At the ADP (force field) level, the alpha-Ta(111) surface (film thickness 6.7 Å) shows a surface energy γ of 3.23 J/m^2. Experiment gives Ta (bcc, Im-3m) a mean surface energy of 2.8 J/m².
At the LDA (VWN) level, the Si_{Al} defect (4-fold site) in BaIn2Al2 (Imm2, no. 44) (Si doping level: 25%) shows a density of states within about 0.4 eV of the Fermi energy of 0.325 states/eV per atom.
According to r²SCAN, LaSiGeTaO8 (I-4m2, no. 119) (remark: doubtful) has a m_e* of 2.27 mₑ.
At the HSE06 level, InAl5N6 (P3m1, no. 156) shows a calculated largest gap near E_F of 2.717 eV and a calculated gap between the highest occupied and lowest unoccupied levels of 2.717 eV.
At the PBEsol level, the LiMoC2(11-20) surface (R-3m, no. 166) (film thickness 4.6 Å) shows a surface energy γ of 1.79 J/m^2.
According to optB86b-vdW, the Ge_{Bi} defect (site 2 of 2) in Ga4Bi3Sb (I4mm, no. 107) (on 1 of 12 sublattice sites) (remark: doubtful: it includes the strain energy of another functional's geometry) has a substitution energy of 0.36 eV.
At the r²SCAN level, the Sb_{Se} defect in Mg2SSe (P3m1, no. 156) (on 1 of 9 sublattice sites) shows a total spin magnetic moment of the cell of 1 μ_B and a largest single-site spin moment (m_max) of 0.287 μ_B.
According to LDA, Cd8Se4TeS3 (R3m, no. 160) (remark: doubtful: it includes the strain energy of another functional's geometry) has an enthalpy of mixing ΔH_mix from the R3m end members Cd2SeTe and Cd2SeS of 7.818 meV/atom.
According to MACE-MPA-0+D3(BJ) (machine-learned potential), a two-dimensional crystal of Y2GeI2 (R-3m, no. 166) (2-layer stack) has an energy of cleavage of 0.33 J/m^2.
According to rVV10, AlN (P-6m2, no. 187) has a highest phonon frequency at q = 0 for the cell used in the calculation of 873.2 cm-1.
According to PBEsol, the H_{i}[0] defect in CrF3 (R-3c, no. 167) (supercell size: 32 atoms) has a maximum host-atom displacement of 0.280 Å.
At the LDA level, the As_{In}[0] defect in In2AlAs3 (I-4m2, no. 119) (supercell size: 30 atoms) shows a calculated largest gap near E_F of 0.479 eV and a calculated gap between the highest occupied and lowest unoccupied levels of 0.479 eV.
According to PBE, Cd substituting for In in InAlO3 (R32) (1 in 8) has a total spin magnetic moment of the cell of 1 μ_B and a largest single-site spin moment (m_max) of 0.100 μ_B.
At the non-SCC DFTB (tight binding) level, SiO2 (P21, no. 4) shows a volume per atom of 13.9 Å³ per atom. Measurements on SiO2 (P3221) find a volume of 12.56 Å³/atom (diffraction).
According to WC, the NbW(100) surface (Cmmm, no. 65) (film thickness 9.6 Å) has a WF of 3.28 eV.
According to PBEsol, the CoFe(010) surface (Cmmm, no. 65) (film thickness 6.0 Å) has a WF of 5.00 eV.
According to MACE-MPA-0 (machine-learned potential), cubic perovskite CaSnO3 (Pm-3m, no. 221) has a shear modulus (VRH average) of 83.07 GPa, a Hill-averaged Young's modulus of 210.4 GPa, a single-crystal elastic constant C11 of 288.8 GPa, a single-crystal elastic constant C12 of 80.48 GPa, a single-crystal elastic constant C44 of 71.37 GPa and a ν_VRH of 0.266. Experiment gives CaSnO3 (Pnma) a shear modulus of 88 GPa (powder, ultrasonic interferometry).
According to optB88-vdW, the NbMo(110) surface (I41/amd, no. 141) (film thickness 6.7 Å) has a WF of 4.76 eV.
At the PBEsol level, the V_{Zr}[0] defect (next to 3 C) in Zr4Al2CN (P-3m1, no. 164) (32-atom simulation cell, with respect to the elemental phases) shows an energy of formation of 5.91 eV.
At the PBE level, the HfSnO4(110) surface (I41/amd, no. 141) (film thickness 9.6 Å) shows a surface energy γ of 0.86 J/m^2.
According to PBE, Ga3AlAsN3 (Pm) (remark: doubtful: it includes the strain energy of another functional's geometry) has an enthalpy of mixing ΔH_mix from the Pm end members Ga3AlN4 and Ga3AlAs4 of 271.0 meV/atom.
According to PBE, Be3B2O6 (P42/mnm) (remark: doubtful: it includes the strain energy of another functional's geometry) has an E_f of -2.30 eV per atom. Measurements on Be3B2O6 (phase not stated) find a formation enthalpy of -3105 kJ/mol (298 K).
At the r²SCAN level, Ba2TiSnO6 (P4/mmm, no. 123) shows a volume per atom of 13.5 Å³ per atom.
According to PBEsol, Heusler ZrCo2Sn (Fm-3m, no. 225) has a density of states within about 0.2 eV of the Fermi energy of 0.327 states/eV per atom, an average electron speed at the Fermi level of 3.410 10⁵ m/s and a largest single-site spin moment (m_max) of 1.045 μ_B.